formula  symmetry  system  functional  remark  result  experiment
VO2(B)  C2/m  (100) plane strained biaxially by +1%  MACE-MPA-0 (machine-learned potential)  -  volume per atom 12.2 Å³ per atom  unstrained VO2 (C2/m): volume 11.42 Å³/atom (diffraction)
TaNbO4  Cmmm  at 10 GPa  MACE-MPA-0 (machine-learned potential)  -  volume per atom 11.7 Å³ per atom  -
NbTiCo4  F-43m  -  SevenNet-0 (machine-learned potential)  without LO-TO splitting  top zone-centre optical mode 358 cm^-1  -
zinc-blende HgO  -  -  DFT (LDA)  without LO-TO splitting  top zone-centre optical mode 219 cm^-1  -
PtBi  P63/mmc  using the PtSn cell parameters  revPBE+SOC  -  DOS near EF (about ±0.2 eV) 0.419 states/eV per atom; average vF 8.335 10⁵ m/s  -
PtNiGeSi  Pmn21  (100) plane strained biaxially by +2.25%, remaining dimensions unchanged  DFT-PBEsol  -  calculated bandgap energy 0.00 eV  -
ordered In0.5Al0.5Sb0.25P0.25As0.5  P1  P1-ordered, unlike-pair fraction 67%  PET-OMAD-S+D3(BJ) (machine-learned potential)  -  volume per atom 25.2 Å³ per atom  -
PdNi7Si4  P-3m1  5 GPa  PET-OMAD-S (machine-learned potential)  -  volume per atom 10.8 Å³ per atom  -